{"formula": "Cu4I3Cl", "sg": "P-43m", "case": "-1.5% biaxial strain in the (001) plane, other dimensions held", "xc": "DFT (PBEsol)", "electron band mass [m₀]": 0.17}
{"formula": "Ba2Ag4In3Ga", "sg": "P-4m2, tetragonal", "case": "+1% uniaxial strain along [110]", "xc": "MACE-MPA-0 (machine-learned potential)", "E(ε) − E(0) [meV per atom]": 0.174, "uniaxial normal stress (compression negative) [GPa]": 0.206}
{"formula": "Na2YBiO4", "sg": "P2/m, monoclinic", "xc": "DFT-LDA", "electron band mass [m₀]": 0.44}
{"formula": "Ba3ScTi2O9", "sg": "P-3m1", "xc": "DFT (r2SCAN)", "formation energy [eV atom⁻¹]": -3.36}
{"formula": "In3AlN3As", "sg": "Pm, monoclinic", "case": "+2.4% biaxial strain in the (100) plane", "xc": "DFT (r2SCAN)", "E(ε) − E(0) [meV per atom]": 13.19, "direction-averaged in-plane stress σ_ip (positive for tension) [GPa]": 5.135}
{"formula": "Ag2AlInO4", "sg": "P2/m, monoclinic", "xc": "DFT (r2SCAN)", "orientationally averaged effective hole mass (harmonic average) [m₀]": 0.760}
{"formula": "NaCrS2", "sg": "P-3m1, trigonal", "xc": "LC-ωPBE", "highest spin moment of any atom [μ_B]": 3.002, "experiment": "NaCrS2 (O3-type layered, rhombohedral, R-3m): ordered moment = 3 μB (for Cr, quoted experimental value)"}
{"formula": "PdPt5", "sg": "C2/m, monoclinic", "case": "-0.75% uniaxial strain along [010]", "xc": "DFT (PBEsol)", "electronic density of states near the Fermi level (within about 0.2 eV) [states/eV per atom]": 1.762, "E(ε) − E(0) [meV per atom]": 0.587, "uniaxial normal stress (compression negative) [GPa]": -1.838}
{"formula": "SnPb3SSe3", "sg": "I4mm, tetragonal", "xc": "BLYP", "threshold energy for strong absorption (10 per micrometer) [eV]": 1.417, "optical reflectance for 589 nm light [%]": 52.12, "index of refraction at 589 nm": 5.335, "extinction coefficient k at 589 nm": 2.107, "index of refraction at 193 nm": 0.557, "extinction coefficient k at 193 nm": 1.389}
{"formula": "TlNa2Bi", "sg": "Pmmn, orthorhombic", "xc": "vdW-DF-cx", "remark": "doubtful: the gap is so narrow that the bands may be inverted", "electron band mass [m₀]": 0.10}
{"formula": "NiNb2O6", "sg": "P-42_1m, tetragonal", "xc": "MACE-MPA-0 (machine-learned potential)", "lowest optical phonon frequency at Γ (imaginary shown as negative) [cm⁻¹]": -77.19}
{"formula": "Hg2Zn3Te5", "sg": "I-4m2", "case": "-1.5% biaxial strain in the (001) plane", "xc": "DFT (PBEsol)", "E(ε) − E(0) [meV per atom]": 2.554, "direction-averaged in-plane stress σ_ip (positive for tension) [GPa]": -0.811}
{"formula": "CdSnO3", "sg": "R-3c, rhombohedral", "case": "+2% biaxial strain in the (0001) plane", "xc": "DD-r2SCANH", "theoretical bandgap energy [eV]": 2.70, "experiment": "unstrained CdSnO3 (perovskite): band gap = 3.0 eV"}
{"formula": "PrAuO3", "sg": "R-3c, rhombohedral", "xc": "hybrid DFT (HSE06)", "magnetic moment [Bohr magnetons per atom]": 0.39}
{"formula": "CaRuN3", "sg": "Cmcm", "xc": "TM", "remark": "doubtful: it includes the strain energy of another functional's geometry", "formation energy [eV atom⁻¹]": -0.13}
{"formula": "InCuO", "sg": "P2_1/m, monoclinic", "xc": "WC", "remark": "doubtful: it includes the strain energy of another functional's geometry", "formation energy [eV atom⁻¹]": -0.43}
{"formula": "IrIn2BiO8", "sg": "Cmmm, orthorhombic", "xc": "DFT (r2SCAN)", "volume per atom [A^3/atom]": 12.8}
{"formula": "Sn3Bi2Se3Te3", "sg": "C2/m, monoclinic", "xc": "DFT (r2SCAN)", "average nearest-neighbor distance at the 6-coordinate Bi site [Å]": 3.061}
{"formula": "C4H12Br4FeAs", "sg": "F-43m, cubic", "case": "+3% shear strain between [001] and [110]", "xc": "revPBE0", "remark": "doubtful: the step to a band edge, which was taken from another method's bands, may not hold here", "theoretical bandgap energy [eV]": 3.97}
{"formula": "V2SnPt2S10", "sg": "Cm", "xc": "rVV10", "electronic density of states near the Fermi level (within about 0.4 eV) [states/eV per atom]": 0.397, "near-E_F spin polarization [%]": 46.93, "highest spin moment of any atom [μ_B]": 1.060}
{"formula": "C15 ZrFe2", "case": "-1.5% biaxial strain in the (001) plane, other dimensions held", "xc": "AM05", "magnetic moment [Bohr magnetons per atom]": 0.94, "experiment": "unstrained ZrFe2 (MgCu2 type, Fd-3m): saturation moment per atom = 1.03 μB"}
{"formula": "Sr3SiO", "sg": "Pnma", "case": "-1.2% biaxial strain in the (001) plane", "xc": "DFT (r2SCAN)", "orientationally averaged effective hole mass (harmonic average) [m₀]": 0.177, "E(ε) − E(0) [meV per atom]": 2.451, "direction-averaged in-plane stress σ_ip (positive for tension) [GPa]": -1.222}
{"formula": "C4Cl4S3", "sg": "P-1, triclinic", "case": "+0.75% biaxial strain in the (001) plane", "xc": "r2SCAN+D3(BJ)", "theoretical minimum direct energy gap [eV]": 2.078}
{"formula": "Zr2N2O", "sg": "C2/m, monoclinic", "case": "+3% biaxial strain in the (100) plane", "xc": "DFT (PBEsol)", "E(ε) − E(0) [meV per atom]": 20.75, "direction-averaged in-plane stress σ_ip (positive for tension) [GPa]": 7.998}